Q: What does LDA give for N replacing O (N_O) (site 6 of 7) in PbZr3O7 (P2_1/m) (substitution level 1/28) (remark: doubtful: the moment doesn't fit the electron count, so bands are partly filled on this k-mesh)?
A: The total spin magnetic moment of the cell is 0.555 Bohr magnetons and the maximum atom-resolved spin moment is 0.070 Bohr magnetons.

Task: estimate the LDA result for the (100) surface of MnFeSn4 (I422) (6.5 Å thick film) (remark: doubtful: it includes the strain energy of another functional's geometry).
Answer: surface energy 1.22 J/m2

Task: estimate the EV93 result for the (110) surface of Bi2Ge2O7 (C2/m) (11.3 Å thick film).
Answer: IP 5.65 eV

Task: estimate the r2SCAN result for CdBi2S4 (C2/m).
Answer: crystal density 6.213 g/cm^3, average nearest-neighbor distance 2.631 Å, unit-cell edge length a 13.15 Å, length of lattice vector b 3.994 Å, c 14.91 Å and angle between the a and c axes of the conventional cell 115.9 °
In the lab, CdBi2S4 (C2/m) shows a = 13.12, b = 3.986, c = 14.623 Å (single crystal, 296.2 K, single-crystal X-ray diffraction, on the paper's own axes).

Task: estimate the PBEsol result for SrNiSnPb2 (I4mm).
Answer: volume per atom 25.8 Å^3/atom

Q: What does PBEsol+D3(BJ) give for the (11-20) surface of ordered Ba0.5Sr0.5Te (R3m) (9.4 Å thick film)?
A: The electron affinity is 1.93 eV.

Task: estimate the PBEsol result for the (110) surface of Ta3Mo (Fm-3m) (4.6 Å thick film).
Answer: electronic density of states near the Fermi level (within about 0.2 eV) 1.385 states/eV per atom

Q: What does LDA give for a neutral Cs-on-K antisite in CsKZnSn (Amm2) (32-atom cell)?
A: The calculated maximum gap around the Fermi energy is 0.323 eV and the calculated occupied-unoccupied gap is 0.323 eV.